[HSE] trigonal Mg3PbSeTe3 in P3m1, on the lattice of HgMg3SeTe3: calculated band-gap energy = 1.99 eV
[RS-DDH] monoclinic AsNa2S4Sc in P2/m: calculated band-gap energy = 2.29 eV
[GGA-PBEsol] monoclinic Br6Tl2Zr in C2/m: calculated band-gap energy = 2.41 eV
[SCAN0] orthorhombic CaMg3O4 in Pmmm: calculated band-gap energy = 6.96 eV
[HISS] orthorhombic Ge2N2O in Cmc2_1, +2% uniaxial strain along [010], other dimensions held: calculated band-gap energy = 5.34 eV
[AM05] KNaZn2P2 in P4mm: calculated band-gap energy = 0.72 eV
[HSE] L12 Rh3Ta, +2.25% shear strain between [110] and [001]: calculated band-gap energy = 0.00 eV
[sX-LDA] tetradymite-type Sb2SeTe2, +2.25% shear strain between [1-100] and [0001] (remark: doubtful: the gap is so narrow that the bands may be crossed or inverted): calculated band-gap energy = 0.04 eV; vs experimental value: unstrained Sb2SeTe2 (R-3m): band gap = 0.34 eV (296 K, optical transmission)
[r²SCAN] orthorhombic CdCu2GeS2Se2 in Fmm2, -3.6% biaxial strain in the (001) plane: calculated band-gap energy = 0.50 eV
[HISS] tetragonal As2ScSi2Zr in P4mm: calculated band-gap energy = 0.00 eV
[HSE] tetragonal NPdSc3 in I4/mcm, on the lattice of Sc3PdO: calculated band-gap energy = 0.00 eV
[HSE] V3W2Al in P4/mmm: calculated band-gap energy = 0.00 eV